Calculated properties

Q: What does r²SCAN give for tetragonal CuZn2AlS4 in I-4?
A: The volume is 18.9 Å^3/atom.

Task: estimate the r²SCAN result for Ti6CO2 in P-31m.
Answer: volume 12.4 Å^3/atom

Q: What does r²SCAN give for tetragonal Mn2ZnGa in P4/mmm?
A: The volume is 14.2 Å^3/atom.

Task: estimate the HSE result for hexagonal MgCd7O8 in P-6m2.
Answer: volume 14.8 Å^3/atom

Q: What does PBE0 give for tetragonal K2BeSnTe4 in I-42m?
A: The volume is 32.7 Å^3/atom.

Q: What does r²SCAN give for pyrochlore Dy2V2O7?
A: The volume is 11.3 Å^3/atom.

Q: What does r²SCAN give for monoclinic BiWSbO6 in C2?
A: The volume is 14.1 Å^3/atom.

Q: What does r²SCAN give for BiVO4 in Pbcn?
A: The volume is 13.3 Å^3/atom.
When it is measured, the volume is 13.44 Å³/atom (diffraction).

Task: estimate the r2SCAN+U result for cubic Ba2MnTiO6 in Fm-3m.
Answer: volume 12.3 Å^3/atom

Task: estimate the r²SCAN result for tetragonal Ba5AlI4 in I4/m.
Answer: volume 44.8 Å^3/atom

Task: estimate the r2SCAN+rVV10 result for trigonal Pt2InTe3 in P-3m1.
Answer: volume 24.9 Å^3/atom

Q: What does r2SCAN+U give for trigonal CaCo2F6 in P-31m?
A: The volume is 13.1 Å^3/atom.